Calculated properties

rev-vdW-DF2 predicts that H₁₂CuSnN₂O₆ [P1̄, #2] (ε_biax = -1.5% in the (100) plane) has a net magnetic moment of 0.05 μB/atom.

SevenNet-l3i5 (machine-learned potential) predicts that HfZr₂TaMo₂ [Imm2, #44] has a bulk modulus of 167 GPa.

PBEsol predicts that AuIn3 [I4/mmm] has a volume of 22.3 Å³/atom.

PBEsol gives NbW₂MoSi₈ [Cmmm, #65] (+3% biaxial strain in (100), no Poisson relaxation) (remark: doubtful: the average over energy may be far from the value at the Fermi level itself, and can even change the other way) a density of states within about 0.4 eV of the Fermi level of 0.254 states/eV per atom.

PBEsol gives zinc tetraphosphide [P4₁2₁2, #92] (-1.2% strain applied along the [100] axis) a volume of 17.7 Å³/atom.

PBEsol predicts that hafnium orthosilicate [P2, #3] (-2.25% strain applied along the [010] axis) has an energy relative to the unstrained cell of 1.670 meV/atom and a uniaxial stress, positive in tension of -1.205 GPa.

PBE gives Er2MnS4 [P21] a volume of 21.1 Å³/atom.

PBE predicts that FeB-type hafnium monosilicide [Pnma, #62] (ε_biax = -3% in the (001) plane) has a longest distance from Si to its first shell of neighbours of 2.874 Å and a strain normal to the (001) plane of 1.680 %.

PBE predicts that Li₆CoCl₈ Suzuki phase (ε_biax = -0.8% in the (111) plane) has a volume of 17.9 Å³/atom. When unstrained Li6CoCl8 (Fm-3m) is measured, the volume is 17.99 Å³/atom (diffraction).

MACE-MPA-0 (machine-learned potential) predicts that Ti₂N₂O [Cmc2₁, #36] (remark: without LO-TO splitting) has a highest zone-center phonon frequency of 743 cm-1.

HSE06@PBE gives HfSnGeSi₃N₈ [Pm, #6] (1.5 GPa) a calculated smallest direct gap of 3.295 eV.

LDA gives SnSiS4 [C2] a volume of 25.0 Å³/atom.

SevenNet-0 (machine-learned potential) predicts that In₃Ga₂Al₃N₈ [P3m1, #156] (-2.4% strain applied along the [112̄0] axis) has an energy relative to the unstrained cell of 4.896 meV/atom and a uniaxial stress, positive in tension of -5.122 GPa.

r2SCAN predicts that chalcopyrite CdSnAs2 [I-42d] has a lattice constant a of 6.144 Å, a lattice constant c of 12.04 Å, a density of 5.569 g/cm³, a mean distance to the nearest neighbour of 2.634 Å and a shortest distance from Sn to another atom of 2.626 Å. In experiments on it, a = 6.089, c = 11.925 Å (chalcopyrite, 298 K) and the density is 5.72 g/cm³ (chalcopyrite).

PBEsol gives CuAl₃ [C2/m, #12] a lowest optical phonon at the zone centre (negative if imaginary) of 102.8 cm⁻¹.

LDA gives hcp Al [P63/mmc] a density of states within about 0.2 eV of the Fermi level of 0.404 states/eV per atom and a mean Fermi velocity of 15.08 10⁵ m/s.

SevenNet-l3i5 (machine-learned potential) gives RbLaRu₂O₆ [P4/mmm, #123] (remark: without LO-TO splitting) a highest zone-center phonon frequency of 531 cm-1.

r2SCAN gives Ir₂CoNi₅Si₈ [Pm, #6] (ε_biax = +4.5% in the (001) plane) a density of states within about 0.4 eV of the Fermi level of 0.320 states/eV per atom.

LDA (VWN) gives Cd₃Al [P6̄m2, #187] (remark: doubtful) a density of states within about 0.2 eV of the Fermi level of 0.349 states/eV per atom and a mean Fermi velocity of 9.050 10⁵ m/s.

PBE gives Y₂Mn₆Fe₁₁ [R3̄m, #166] a volume of 12.8 Å³/atom.

rev-vdW-DF2 predicts that Sn₄AsF₄Cl [Cm, #8] (3 GPa) (remark: doubtful: the gap is so narrow that the bands may be crossed or inverted) has a calculated band gap of 0.13 eV.

PBE gives Ag₂Li₄BiSb [P4/nmm, #129] a calculated band gap of 0.00 eV.

WC gives gallium antimonide [P6/mmm, #191] a density of states within about 0.2 eV of the Fermi level of 0.476 states/eV per atom and a mean Fermi velocity of 11.31 10⁵ m/s.

LAK predicts that rutile vanadium dioxide [P4₂/mnm, #136] (+3% strain applied along the [100] axis) has a calculated band gap of 0.00 eV. In experiments on unstrained VO2 (phase not stated), the band gap is 0.6 eV (insulating phase).

r2SCAN gives beta-mercuric sulfide a bulk modulus of 58 GPa. Measurements on HgS (cinnabar, P3121) find a bulk modulus of 19.4 GPa (powder, compressibility data).

PBE predicts that GeSiN₂O [Cm, #8] (-3% strain applied along the [100] axis) has an energy relative to the unstrained cell of 7.048 meV/atom and a uniaxial stress, positive in tension of -5.421 GPa.

optB88-vdW gives TiSn₂PtS₈ [P2/m, #10] (-2.25% strain applied along the [100] axis) a density of states within about 0.4 eV of the Fermi level of 0.162 states/eV per atom.

PBEsol gives HgMg₃S₂Se₂ [P3m1, #156] a volume of 25.0 Å³/atom.

LDA gives antifluorite lithium selenide a mean electron effective mass of 0.37 m_e.

PBEsol predicts that CuTlF₄ [R3̄m, #166] has a density of 7.365 g/cm³, a mean distance to the nearest neighbour of 2.093 Å, a lattice constant a of 4.022 Å, a lattice constant c of 16.60 Å and a mean distance from the Tl site to its 8 nearest neighbours of 2.376 Å.

PBE predicts that SnGe₃O₈ [Cmmm, #65] (-4.5% strain applied along the [001] axis) has a mean electron effective mass of 0.23 m_e.

PBEsol gives CdZn₃O₄ [P3m1, #156] a bulk modulus of 131 GPa.